Computed values

We ran GLLB-SC on SrMgTe2 (R-3m) and found that its calculated band gap is 3.45 eV. When Zn3Cd4S5Te2 (R3m) is calculated with HSE, the calculated band gap is 0.51 eV. When Ga6P2As3Sb (P-4m2) is calculated with LDA, the calculated band gap is 0.28 eV. When AgK2SbO4 (I-4) (-1% (001) biaxial strain) is calculated with LDA, the calculated band gap is 0.55 eV. We ran r2SCAN+D3(BJ) on InSbS4 (P2/m) (-1.5% [010] uniaxial strain) and found that its calculated band gap is 0.47 eV. We ran r2SCAN0 on Ba3In4O9 (R3) and found that its calculated band gap is 4.22 eV. When ZnHg2Cd2Se5 (R3m) is calculated with HSE, the calculated band gap is 0.60 eV. We ran HISS on InZn2Sr (F-43m) (using the SrMg2In cell parameters) and found that its calculated band gap is 0.00 eV. When Zn2NiRh (P4/mmm) is calculated with vdW-DF-cx, the calculated band gap is 0.00 eV. When TiBaAs2O8 (C2/m) is calculated with mBJ, the calculated band gap is 3.78 eV. When ordered In0.5Ga0.5P (P3m1) is calculated with LDA, the calculated band gap is 0.63 eV. Experimentally, In0.5Ga0.5P (alloy, F-43m) has a band gap of 1.9 eV (295 K). When Zn3CdMgS5 (R3m) (+1% [1-100] uniaxial strain) is calculated with r2SCANh, the calculated band gap is 2.88 eV. When CsLi2Cl3 (Immm) (using the Li2TlCl3 cell parameters) is calculated with GGA-PBEsol, the calculated band gap is 5.22 eV. When MoTa3Si2 (Fmm2) is calculated with r²SCAN, the calculated band gap is 0.00 eV. We ran GW (G₀W₀@r2SCAN) on ScYLi2SeS3 (Pm) and found that its calculated band gap is 3.18 eV. When AlGa2PSb2 (Imm2) is calculated with GW (G₀W₀@r2SCAN), the calculated band gap is 1.07 eV. We ran HSE12s on AlNi6As (P4/mmm) and found that its calculated band gap is 0.00 eV. We ran DD-r2SCANH+SOC on LiSn2Cl5 (P1) and found that its calculated band gap is 4.05 eV. We ran r²SCAN on FrInO2 (I-42d) (+1% uniaxial strain along [100]) and found that its calculated band gap is 2.21 eV. We ran rSCAN on Rb2AsF5 (I4mm) and found that its calculated band gap is 5.55 eV. When strontium aluminum tantalate (Sr2AlTaO6) (I4/m) (using the Sr2AlBiO6 cell parameters) is calculated with SCAN0 (remark: doubtful), the calculated band gap is 6.18 eV. When Mg2BaS3 (Immm) is calculated with evGW@r2SCAN, the calculated band gap is 3.85 eV. When W3VC4 (P-6m2) is calculated with GGA-PBEsol, the calculated band gap is 0.00 eV. When AgCuB2S4 (I-4) (-1.2% (100) biaxial strain) is calculated with HLE17, the calculated band gap is 2.96 eV.